Computed values

## ordered Ba0.5Sr0.5TiO3 in P4/mmm, #123, under uniaxial strain of +0.5% in the [001] direction
PBEsol results
remark: doubtful
harmonic average of the effective mass of holes over crystal directions: 1.151 m_0

## LiC in Immm, #71, under uniaxial strain of +1.5% in the [001] direction
PBE results
cell length a: 3.620 angstrom
b-axis lattice constant: 4.840 angstrom
cell parameter along the c axis: 5.466 angstrom
ρ_calc: 1.314 g/cm3
mean nearest-neighbor separation: 1.736 angstrom
shortest Li–neighbor distance in the first coordination shell: 2.213 angstrom
experimental value: LiC (Immm): a = 3.652, b = 4.831, c = 5.434 Å (diffraction, on the paper's own axes); unstrained LiC (orthorhombic, Immm): density 1.3 g/cm³